DFT results

Measurements on unstrained BP (F-43m) find a hole mobility of 500 cm²/(V s) (300 K, drift mobility, purest material). Measurements on unstrained BP (zincblende, F-43m) find an electron mobility of 40 cm²/(V s) (300 K, approximate). When wurtzite BP (+3% uniaxial strain along [0001]) is calculated with PBEsol on HSE06 bands + SOC (remark: doubtful), the electron mobility at 300 K (mean over directions) is 3050 cm²/(V s), the electron mobility at 300 K (along the stress) is 4133 cm²/(V s), the electron mobility at 300 K (across the stress, on average) is 2508 cm²/(V s), the hole mobility at 300 K (mean over directions) is 1874 cm²/(V s), the hole mobility at 300 K (along the stress) is 1452 cm²/(V s) and the hole mobility at 300 K (across the stress, on average) is 2086 cm²/(V s).
When AlBN₂ [P-4m2, tetragonal] (+2% biaxial strain in the (110) plane) is calculated with PBEsol on HSE06 bands + SOC, the electron mobility at 300 K (mean over directions) is 458.6 cm²/(V s), the electron mobility at 300 K (in the strained plane, on average) is 602.2 cm²/(V s), the electron mobility at 300 K (normal to the strained plane) is 171.4 cm²/(V s), the hole mobility at 300 K (mean over directions) is 132.1 cm²/(V s), the hole mobility at 300 K (in the strained plane, on average) is 104.1 cm²/(V s) and the hole mobility at 300 K (normal to the strained plane) is 188.3 cm²/(V s).
We ran PBEsol on HSE06 bands + SOC on Be₂C (beryllium carbide) [Fm-3m, cubic] (+1.6% uniaxial strain along [111]) and found that its electron mobility at 300 K (mean over directions) is 2063 cm²/(V s), its electron mobility at 300 K (along the stress) is 2042 cm²/(V s), its electron mobility at 300 K (across the stress, on average) is 2074 cm²/(V s), its hole mobility at 300 K (mean over directions) is 902.6 cm²/(V s), its hole mobility at 300 K (along the stress) is 511.5 cm²/(V s) and its hole mobility at 300 K (across the stress, on average) is 1098 cm²/(V s).
When InB₂N₂P [I-4m2, tetragonal] is calculated with PBEsol on HSE06 bands + SOC, the electron mobility at 300 K (mean over directions) is 260.0 cm²/(V s), the electron mobility at 300 K (in the basal plane) is 278.8 cm²/(V s), the electron mobility at 300 K (along c) is 222.4 cm²/(V s), the hole mobility at 300 K (mean over directions) is 147.3 cm²/(V s), the hole mobility at 300 K (in the basal plane) is 181.5 cm²/(V s) and the hole mobility at 300 K (along c) is 78.96 cm²/(V s).
In the lab, GaAs (F-43m) shows an electron mobility of 8000 cm²/(V s) (295 K, Hall mobility) and a hole mobility of 400 cm²/(V s) (zincblende, 300 K, pure). We ran PBEsol on HSE06 bands + SOC on GaAs (gallium arsenide) and found that its electron mobility at 300 K (mean over directions) is 9098 cm²/(V s), its electron mobility at 300 K (in the strained plane, on average) is 9098 cm²/(V s), its electron mobility at 300 K (normal to the strained plane) is 9098 cm²/(V s), its hole mobility at 300 K (mean over directions) is 402.4 cm²/(V s), its hole mobility at 300 K (in the strained plane, on average) is 402.4 cm²/(V s) and its hole mobility at 300 K (normal to the strained plane) is 402.4 cm²/(V s).
In the lab, CdSe (F-43m) shows an electron mobility of 500 cm²/(V s) (β, single crystal, 300 K, largest measured, nearly pure) and a hole mobility of 10 cm²/(V s) (zincblende, intrinsic). When zinc-blende CdSe [F-43m, cubic] is calculated with PBEsol on HSE06 bands + SOC, the electron mobility at 300 K (mean over directions) is 748.5 cm²/(V s) and the hole mobility at 300 K (mean over directions) is 50.08 cm²/(V s).
We ran PBEsol on HSE06 bands + SOC on ordered Ge₀.₅Si₀.₅C [P-6m2, hexagonal] and found that its electron mobility at 300 K (mean over directions) is 156.2 cm²/(V s), its electron mobility at 300 K (in the basal plane) is 208.1 cm²/(V s), its electron mobility at 300 K (along c) is 52.28 cm²/(V s), its electron mobility at 300 K (along the stress) is 208.1 cm²/(V s), its electron mobility at 300 K (across the stress, on average) is 130.2 cm²/(V s) and its hole mobility at 300 K (mean over directions) is 50.43 cm²/(V s).
Measurements on ZnO (P63mc) find an electron mobility of 205 cm²/(V s) (298 K, Hall mobility), an electron mobility of 150 cm²/(V s) (in the basal plane) and an electron mobility of 167 cm²/(V s) (along c). We ran PBEsol on HSE06 bands + SOC on ZnO (zinc oxide) and found that its electron mobility at 300 K (mean over directions) is 316.2 cm²/(V s), its electron mobility at 300 K (in the basal plane) is 340.7 cm²/(V s), its electron mobility at 300 K (along c) is 267.1 cm²/(V s), its electron mobility at 300 K (in the strained plane, on average) is 340.7 cm²/(V s) and its electron mobility at 300 K (normal to the strained plane) is 267.1 cm²/(V s).